Computed values

According to N12, antimony(III) oxyfluoride (R-3m, #166) has a computed band gap of 3.43 eV.
At the DFT-HSE06 level, Ca5VO6 (C2/m) (-2% uniaxial strain along [010]) (remark: not the ground state) shows a computed band gap of 2.71 eV.
At the DFT-r2SCAN level, Ga3InN4 (P3m1, #156) shows a computed band gap of 1.07 eV. Measurements on In0.25Ga0.75N (alloy, wurtzite, P63mc) find a band gap of 2.71 eV (film, spectroscopic ellipsometry).
According to MN12-SX, Al3GaP3Sb (Cm, #8) (pressurized to 4 GPa) has a computed band gap of 1.12 eV.
At the PBE0 level, SnPbNa2Cl6 (R3, #146) (ε_[0001] = -2%, uniaxial) shows a computed band gap of 5.00 eV.
At the HISS level, Li2BeS2 (Ibam) shows a computed band gap of 5.55 eV.
At the GW (G0W0 from r2SCAN) level, Sn3HfO8 (I-42m, #121) shows a computed band gap of 3.51 eV.
According to rVV10, PtSnTiS6 (R3, #146) ((0001) in-plane biaxial strain of +1.2%) has a computed band gap of 0.34 eV.
At the HISS level, Al3GaAs3Sb (Amm2, #38) shows a computed band gap of 1.28 eV.
At the DFT-HSE06 level, MoRuTi2C4 (P2/m, #10) shows a computed band gap of 0.00 eV.
According to DFT-HSE06, chalcopyrite silver indium selenide (I-42d, #122) has a computed band gap of 0.87 eV. Measurements on AgInSe2 (I-42d) find a band gap of 1.24 eV (single crystal, 80 K, optical absorption edge).
According to r2SCAN+D3(BJ), TiZr3F8 (R3m, #160) has a computed band gap of 1.65 eV.
According to vdW-DF3-opt2, GaNaSTe (P-3m1, #164) has a computed band gap of 0.00 eV.
At the DFT-PBEsol level, Pb3Cd2S3Se2 (Imm2, #44) (fixed Cd2Hg3S3Se2 cell) shows a computed band gap of 0.30 eV.
According to LAK, gamma′-Co3Ti (remark: doubtful) has a computed band gap of 0.00 eV.
According to MVS, CeNaSe2 (R-3m, #166) has a computed band gap of 0.00 eV.
According to DFT-HSE06, Cs2AsBr5 (I4mm, #107) has a computed band gap of 3.43 eV.
At the r2SCAN0 level, CdPb5S6 (C2/m, #12) shows a computed band gap of 2.19 eV.
At the DD-PBE0 level, TiGe3N4O2 (P1, #1) shows a computed band gap of 5.04 eV.
According to DFT-HSE06, calcium chloride (Fm-3m, #225) has a computed band gap of 6.27 eV. As measured, CaCl2 (Pnnm) has a band gap of 10.5 eV (single crystal, XPS and quantum yield).
At the DFT-HSE06 level, MgK2BrClI2 (Immm, #71) shows a computed band gap of 4.55 eV.
According to DFT-PBEsol, ZnNi2In (Pmm2) (on the lattice of ZnPt2In) has a computed band gap of 0.00 eV.
At the HSE12s level, δ-Al3Pd2 shows a computed band gap of 0.00 eV.
According to DFT-HSE06, CuZnScSe3 (Cm) has a computed band gap of 2.24 eV.